[PBEsol] Te (Pm-3m), at 4.5 GPa: volume per atom = 29 A^3/atom [experiment: Te (P3121) at ambient pressure: volume 33.94 Å³/atom (diffraction)]